DFT results

Compound  Symmetry  System  Functional  Remark  net spin moment [μB/atom]  measured
PtNi  R-3m  -0.5% biaxial strain in the (11-20) plane  PBEsol  -  0.5  unstrained PtNi (disordered, Fm-3m): saturation moment per atom = 0.25 μB (disordered, vibrating sample magnetometer)
MnCoZn4  P4/mmm  -1% uniaxial strain along [100]  LDA  -  0.4  -
Heusler FeCo2Ge  Fm-3m  -  r²SCAN  -  1.5  saturation moment per atom = 1.427 μB (polycrystal, 1.8 K, VSM)
tetragonal CoAu3  P4/mmm  -  HSE06  not the ground state  0.6  -
tetragonal CoPdCu2N  P4/mmm  ε_biax = -1.5% in the (001) plane  r²SCAN+SOC  -  0.4  -
L12 Ni3Co  Pm-3m  +2.4% biaxial strain in the (001) plane, other dimensions held  SOGGA  -  0.9  unstrained Co0.25Ni0.75 (alloy, Fm-3m): saturation moment per atom = 0.89 μB
monoclinic Na4Ni3Pd3  Cm  -  HSE06  -  0.3  -
rhombohedral MnHfCl6  R-3  -  r²SCAN+rVV10  -  0.6  -